NiAs-type NbS (P63/mmc): calculated and measured properties

Volume: calculated: DFT (PBE) 15.64 Å³/atom; DFT (LDA) 14.8 Å³/atom; PET-MAD-S 1.6 (machine-learned potential) 15.66 Å³/atom; hybrid DFT (HSE06) 15.25 Å³/atom; WC 15.42 Å³/atom; rMS-RPBEl 15.45 Å³/atom; HISS 15.18 Å³/atom; DFT (r2SCAN) 15.61 Å³/atom; PET-OMat-S (machine-learned potential) 15.7 Å³/atom; vdW-DF-cx 15.35 Å³/atom; DFT (PBEsol) 15.12 Å³/atom; LAK 16.44 Å³/atom; AM05 15.13 Å³/atom; HSE12s 15.2 Å³/atom | measured: 15.42 Å³/atom (diffraction)
Lattice constant c: calculated: DFT (PBEsol) 6.596 Å; DFT (PBE) 6.703 Å; DFT (r2SCAN) 6.629 Å | measured: 6.46 Å (NiAs type, with excess S, X-ray powder diffraction)
Lattice constant a: calculated: DFT (PBE) 3.322 Å; DFT (r2SCAN) 3.297 Å; DFT (PBEsol) 3.253 Å | measured: 3.33 Å (NiAs type); 3.32 Å (NiAs type)